We ran r2SCAN+rVV10 on RaCuSi2O6 in P4/mmm and found that its largest atomic moment is 0.67 μB, its magnetisation is 0.00 T and its lead of parallel spins over the best other order is -8 meV per magnetic atom.
We ran r2SCAN+rVV10 on K2CaSc2S5 in R3m and found that its net moment is 0.0 μB per atom.
When MgBe5N4 in P2/m is calculated with PBE, the density is 2.85 g/cm³, the energy above competing phases is 43 meV/atom and the cohesive energy is 5.13 eV/atom.
When FeCo2Si2 in C2/m is calculated with r²SCAN, the largest atomic moment is 3.00 μB, the magnetisation is 0.88 T, the size of the spin polarisation at Fermi level is 100 % and the lead of parallel spins over the best other order is 59 meV per magnetic atom.
When CuMnTeI in I2_12_12_1 is calculated with HSE06, the net moment is 0.0 μB per atom.
We ran r²SCAN on CoSn2 in I4/mcm and found that its largest atomic moment is 0.59 μB, its magnetisation is 0.00 T, its size of the spin polarisation at Fermi level is 0.0 % and its lead of parallel spins over the best other order is -18 meV per magnetic atom.
When HeCoF3 in I4/mcm (transition: Néel) is calculated with PBE+U linear response, the Curie-Weiss temperature by linear response is -612 K, the magnon bandwidth by linear response is 98 meV and the magnon speed by linear response is 33.7 km/s.
When Mn5SiB2 in I4/mcm is calculated with r²SCAN, the energy of formation is -0.3 eV per atom.
We ran HSE06 on InAl2P3 in Cmc2_1 and found that its net moment is 0.0 μB per atom.
When scheelite-type LiBiF4 is calculated with r²SCAN, the density is 6.23 g/cm³, the energy above competing phases is -1 meV/atom and the cohesive energy is 4.01 eV/atom.
We ran r²SCAN on HfNiBe in Cmcm and found that its density is 10.56 g/cm³, its cohesive energy is 5.29 eV/atom and its states at Fermi level is 0.485 per eV per atom.
We ran HSE06 on potassium arsenide (K3As) in P6_3/mmc and found that its calculated least direct gap is 0.74 eV.
We ran PBE on Co7Pt in P-6m2 and found that its energy of formation is 0.0 eV per atom.
We ran a Pourbaix diagram (r2SCAN, with tabulated energies of ions and oxides) on LaGaOSe2 in Pca21 and found that its largest share of its atoms other than O and H that dissolve or leave as gas at pH 1 from −0.7 to 0.7 V is 100 %, its volume of the solids with oxygen that it turns into where it is least stable at pH 1 from −0.7 to 0.7 V, over its own is 0.0 and its largest driving force to decompose in water at pH 1 from −0.7 to 0.7 V is 0.94 eV per atom.
When La2CrO6 in I-42m is calculated with PBE, the volume is 16 Å³ per atom. As measured, La2CrO6 (C2/c) has a volume of 14.26 Å³/atom (diffraction).
When RbAs3F10 in Cm is calculated with r²SCAN, the volume is 19 Å³ per atom.